Computed values

Task: estimate the WC+SOC result for B1 lead sulfide (shear strain of +1.2% between the [001] and [110] directions) (remark: doubtful: the gap is so narrow that the bands may be crossed or inverted).
Answer: theoretical Eg (direct) 0.149 eV
In experiments on unstrained PbS (rocksalt, Fm-3m), the smallest direct gap is 0.41 eV (300 K).

Q: What does LDA give for trigonal ZrSn2S5Se (space group P3m1) (with the lattice vectors of Sn2PtS5Se)?
A: The directionally averaged hole effective mass (harmonic mean) is 0.572 m_e.

Task: estimate the PBE result for monoclinic CrNaSe2 (space group C2/m) (P = 1 GPa) (remark: not the ground state).
Answer: theoretical band gap 0.67 eV

Q: What does r2SCAN give for monoclinic Sn4Cu3Au (space group C2/m) ((001) plane strained biaxially by -2.25%)?
A: The electronic DOS in a window of about ±0.2 eV centered on the Fermi energy is 0.291 states/eV per atom.

Q: What does PBE give for hexagonal Al3Zr10As3 (space group P-62m)?
A: The density is 6.246 g/cm³, the mean nearest-neighbour distance is 2.794 Å, the a-axis lattice constant is 8.152 Å, the lattice parameter c is 5.626 Å and the avg. NN distance at the As site (11 neighbors) is 2.981 Å.

Task: estimate the PET-OMat-S (machine-learned potential) result for LaSi (space group Cmcm).
Answer: mean atomic volume 25.8 Å^3/atom
As measured, LaSi (Pnma) has a volume of 25.16 Å³/atom (diffraction).

Task: estimate the r2SCAN result for cubic AlFe2V (space group Fm-3m).
Answer: νH 0.223, isotropic aggregate VP 8.105 km/s, transverse elastic wave velocity in the polycrystal 4.840 km/s and Debye temperature (elastic) 710.4 K

Task: estimate the HSE06@PBE result for cubic SnZrBa2O6 (space group Fm-3m) (P = 6 GPa).
Answer: theoretical Eg (direct) 6.505 eV
Experimentally, BaZr0.5Sn0.5O3 (alloy, Pm-3m) at ambient pressure has a band gap of 4.2 eV (UV-vis diffuse reflectance at room temperature).